{"formula": "brookite TiO2", "sg": "Pbca", "case": "+1.6% uniaxial strain along [001]", "xc": "Buckingham (force field)", "volume [Å³/atom]": 11, "measured": "unstrained TiO2 (Pbca): volume 10.72 Å³/atom (diffraction)"}
{"formula": "Mo3NbC2N2", "sg": "No. 164", "xc": "MACE-MPA-0 (machine-learned potential)", "volume [Å³/atom]": 11}
{"formula": "Mo4Ti3Ta", "sg": "No. 47", "xc": "HSE12s", "volume [Å³/atom]": 16}
{"formula": "NbFeF6", "sg": "No. 225", "case": "(001) biaxial strain, ε = -1%", "xc": "DFT (PBEsol)", "volume [Å³/atom]": 16, "measured": "unstrained NbFeF6 (R-3): volume 14.92 Å³/atom (diffraction)"}
{"formula": "GeSi2", "sg": "No. 156", "xc": "PET-OMat-S (machine-learned potential)", "volume [Å³/atom]": 21}
{"formula": "K2PtS2", "sg": "Immm", "xc": "r2SCAN+SOC", "volume [Å³/atom]": 24, "measured": "volume 23.82 Å³/atom (diffraction)"}
{"formula": "ordered Ta0.25Nb0.75Ga", "sg": "No. 8", "xc": "DFT (PBEsol)", "volume [Å³/atom]": 16}
{"formula": "Pt8Ag", "sg": "I4/mmm", "xc": "vdW-DF3-opt1", "volume [Å³/atom]": 15}